formula  space group  system  theory  calculated electronic band gap [eV]  experiment
Al2InN3  #164  -  HSE12  4.24  -
ordered Mg0.25Cd0.25Zn0.5O  #119  +3% (001) biaxial strain, out-of-plane dimension fixed  M06-2X  5.49  -
RuMoV2  #123  cell parameters taken from Nb2MoRu  vdW-DF2  0.00  -
Rh2FeTa  #123  -  r2SCAN  0.00  -
MnCu2GeS2Te2  #42  -  HISS  1.33  -
Al4P3Sb  Pmm2  -  r2SCAN  0.80  -
ZnNiIrBa  #160  -  HSE06  0.00  -
GaPd2Y  #225  -  HSE06  0.00  -
MoTiCN  #166  cell parameters taken from TiNbCN  r2SCAN+SOC  0.00  -
silver fluoride (AgF)  #194  -  r2SCAN  0.24  AgF (Fm-3m): band gap = 2.8 eV
ZnAgPd2  #225  under an applied pressure of 16 GPa  HISS  0.00  -
Mo2CuAl  P4/mmm  on the lattice of Ti2CuAl  HSE06  0.00  -
Mo3S5Te  #8  -  DD-PBE0  1.09  -
D019 Fe3Sn  P63/mmc  +1.2% biaxial strain in the (0001) plane  HSE06  0.00  -
LiRbS  #129  -  RS-DDH  4.59  -
Al4PtRu3  #47  -  WC  0.00  -
kesterite NiCu2GeS4  -  -  vdW-DF-cx  0.00  NiCu2GeS4 (I-4): band gap = 1.8 eV (film)
Ti2LaSi4  #139  -  SOGGA  0.00  -
Be4TeO7  F-43m  -  QSGW  5.82  -
B20 AlPt  #198  shear strain of +2.25% between the [110] and [001] directions  HSE06  0.00  unstrained AlPt (P213): band gap = 0 eV (a metal, no gap)
H6O2ICl  #160  under biaxial strain of -1% in the (0001) plane  HSE06+D3  5.63  -
In2ScKBr6  #146  -  HSE06  3.68  -
SrNi2Ga3  P6/mmm  -  PBEsol  0.00  -
barium thiosilicate (Ba2SiS4)  #11  -  MVS  3.81  -
In2Al2AsBi3  P-4m2  -  PBEsol  0.00  -
CdCu2SiSTe2Se  #8  shear strain of +3.6% between the [100] and [010] directions  r2SCAN  0.63  -
BAl3P3As  P3m1  -  WC  0.47  -
TiNbSi2  #38  -  HSE06  0.00  -
cubic SrF2  Fm-3m  -  r2SCAN  7.56  -
SnInHf4N2  #187  -  HSE06  0.00  -
Ga2CS  I-42d  -2.4% biaxial strain in the (100) plane  PBEsol+D3(BJ)  1.41  -
Na4HgSb2  R-3m  -  AK13  2.08  -